Simulation summary

## PtCoO2 [R-3m], (11-20) surface, 8.6 Å film
r²SCAN+rVV10 results
work function Φ: 4.8 eV

## cubic BP
HSE06 hybrid DFT results
calculated min. direct gap: 4.372 eV
measured: BP (F-43m): smallest direct gap = 4.25 eV (film, photo- and electroreflectance)

## Ca₃Au(010) surface [#62], 14.6 Å thin film
r2SCAN meta-GGA results
γ_surf: 0.5 J/m2

## monoclinic BaBiO₃ [#12], nitrogen substitutional on oxygen (N_O) (3-fold site), dopant: N, 8.33%
r2SCAN meta-GGA results
lattice parameter along the a axis: 10.60 Å
lattice constant b: 6.148 Å
lattice constant c: 6.206 Å
doped-site bond distance d_avg, averaged over the 2 nearest neighbours: 2.136 Å
relative change in volume per atom: -1.269 %

## InAlPAs [P3m1], (11-20) surface, 4.1 Å film
DFT (PBEsol) results
ionization energy: 5.7 eV

## ZnSiCS(11-20) surface [#160], 6.6 Å thin film
PBE+D3(BJ) results
remark: doubtful: it includes the strain energy of another functional's geometry
γ_surf: 1.2 J/m2

## ordered AlTa₀.₂₅Nb₀.₇₅O₄ [#71], scandium substitutional on aluminum (Sc_Al) (site 1 of 2), on 1 of 4 sublattice sites
mBJ results
calculated largest energy gap near the Fermi level: 2.728 eV
calculated occupied-unoccupied gap: 2.728 eV

## Ca₈SCl₁₅ [#8], pair in the close arrangement
PBE+D3(BJ) results
shortest S–S distance: 2.120 Å

## ordered In₀.₅Ga₁.₅O₃ [#7]
DFT-LDA results
remark: doubtful: it includes the strain energy of another functional's geometry
formation enthalpy: -2.1 eV per atom

## Zr2N2ClBr [R3m], sheet, 2 layers
PET-OMat-S+D3(BJ) (machine-learned potential) results
energy of cleavage: 0.3 J/m2

## Ta₂WS₆ [#8], 2D sheet, 1-layer-thick film
PBE+D3(BJ) results
work function Φ: 5.9 eV

## CuPt-ordered In₀.₅Al₀.₅P, tin substitutional on aluminum (Sn_Al), dopant: Sn, 14.3%
PBEsol+D3(BJ) results
calculated largest energy gap near the Fermi level: 1.117 eV
calculated occupied-unoccupied gap: 0.000 eV
measured: In0.5Al0.5P (alloy, F-43m): smallest direct gap = 2.61 eV (film, 6e+17 carriers per cm³, p-type cladding layer in laser structure, photoreflectance)

## Ti, thin (0001)-oriented layer, with a thickness of about 14 Å
revPBE results
work function Φ: 4.4 eV

## ordered Ge₀.₃₇₅Si₀.₆₂₅ [#160], gallium substitutional on germanium (Ga_Ge) (site 3 of 3), on 1 of 12 sublattice sites
r2SCAN meta-GGA results
remark: doubtful: it includes the strain energy of another functional's geometry
substitution energy: 0.5 eV

## MoSi₃C₄(11-20) surface [#156], 7.7 Å thin film
revPBE results
calculated E_gap: 0.0 eV

## VO₂, thin (001)-oriented layer, around 7 angstroms thick, outermost vanadium swapped out for manganese
DFT-LDA results
calculated E_gap: 0.0 eV